Task: estimate the HSE06 result for Mg4Si3GeP2As6 (P1).
Answer: density 3.462 g/cm³, mean distance to the nearest neighbour 2.371 Å, lattice constant a 6.727 Å, lattice constant b 6.776 Å, lattice constant c 8.307 Å and mean distance from Si to its 4 nearest neighbours 2.330 Å

Task: estimate the r2SCAN result for substitutional cadmium on the indium site (site 2 of 2) in KScIn2Br6 (R3) (1 in every 6 substituted).
Answer: calculated widest gap near the Fermi level 1.316 eV and calculated gap between filled and empty levels 0.308 eV

Q: What does PBEsol give for the (10-10) facet of Sc3CoIn (P63/mmc) (film thickness 11.8 Å)?
A: The work function is 3.43 eV.

Q: What does PBEsol give for the (10-11) facet of V5Co8 (R-3m) (film thickness 3.9 Å)?
A: The surface energy is 3.11 J/m².

Task: estimate the PBEsol result for substitutional vanadium on the niobium site in tin niobate (SnNb2O6) (C2/c) (1 in every 8 substituted).
Answer: calculated widest gap near the Fermi level 1.202 eV and calculated gap between filled and empty levels 1.202 eV
When undoped SnNb2O6 (C2/c) is measured, the band gap is 2.3 eV.

Q: What does r²SCAN+rVV10 give for substitutional gallium on the silicon site in Ca3Pt4Si2 (C2/m) (1 in every 6 substituted)?
A: The substitution energy is 0.28 eV.

Q: What does PBEsol give for L10 NiFe?
A: The net magnetic moment is 1.58 μB per atom.
When Fe0.5Ni0.5 (alloy, Fm-3m) is measured, the saturation moment per atom is 1.56 μB (single crystal, 300 K, disordered, volume magnetization).

Q: What does r2SCAN give for MoRh2Cu (I4/mmm)?
A: The lattice constant a is 3.866 Å, the lattice constant c is 7.282 Å, the density is 11.15 g/cm³, the mean distance to the nearest neighbour is 2.655 Å and the mean distance from Rh to its 12 nearest neighbours is 2.681 Å.

Q: What does SevenNet-l3i5 (machine-learned potential) give for Ru2Co2CuAl5 (P4/mmm)?
A: The formation energy is -0.61 eV per atom.

Task: estimate the BEEF-vdW result for a 2D sheet of ZrSn2Se6 (R-3) (1-layer).
Answer: ionization potential 6.36 eV

Task: estimate the r²SCAN+rVV10 result for a sheet of PdV2Te6 (C2/m) (1 layer).
Answer: net magnetic moment 0.32 μB per atom

Q: What does r2SCAN give for substitutional manganese on the magnesium site in Mg2PdZn5 (I4/mmm) (1 in every 8 substituted)?
A: The density of states within about 0.4 eV of the Fermi level is 0.309 states/eV per atom, the spin polarisation near the Fermi level is -10.96 % and the largest spin moment on one atom is 3.859 μB.

Q: What does HISS+SOC give for the (100) facet of Zr2PtSi2 (P4/mbm) (film thickness 9.5 Å)?
A: The work function is 3.50 eV.

Task: estimate the r²SCAN+rVV10 result for substitutional vanadium on the palladium site (site 2 of 2) in D022 NbPd3 (I4/mmm) (1 in every 27 substituted).
Answer: substitution energy 1.04 eV

Task: estimate the r2SCAN result for K3NaH4S4 (P1) (remark: doubtful: it includes the strain energy of another functional's geometry).
Answer: energy of mixing from KHS and NaHS in the Pmc21 structure 5.292 meV/atom

Q: What does HSE06 give for the (110) facet of RhCoZnAl (F-43m) (film thickness 8.2 Å)?
A: The work function is 4.72 eV.

Q: What does r2SCAN give for the (110) facet of HfPd4Au4 (I4/mmm) (film thickness 12.2 Å)?
A: The density of states within about 0.2 eV of the Fermi level is 0.268 states/eV per atom.

Q: What does r2SCAN give for a neutral nitrogen interstitial in In2Ga3N5 (Cm) (30-atom supercell)?
A: The largest shift of a host atom is 0.761 Å.

Task: estimate the PET-MAD-S 1.6 (machine-learned potential) result for a neutral C-on-Sn antisite in SnSi5CGe5 (Pmm2) (48-atom cell, from the pure elements).
Answer: formation energy 1.60 eV

Q: What does PBEsol give for the (100) facet of tricalcium dinitride (Ca3N2) (C2/m) (film thickness 4.9 Å)?
A: The electron affinity is 2.42 eV.

Q: What does PET-OMAD-S (machine-learned potential) give for SrPt2Si (P6222)?
A: The volume is 19.8 Å³ per atom.

Task: estimate the MS-PBEl result for the (11-20) facet of BaLaZn2Si2 (P-3m1) (film thickness 8.5 Å).
Answer: density of states within about 0.2 eV of the Fermi level 0.465 states/eV per atom

Task: estimate the PBEsol result for the (11-20) facet of CuTiGe (P63mc) (film thickness 4.1 Å).
Answer: surface energy 1.67 J/m²

Task: estimate the LDA result for SrCaHf2Sb4 (P2/m).
Answer: density of states within about 0.4 eV of the Fermi level 0.259 states/eV per atom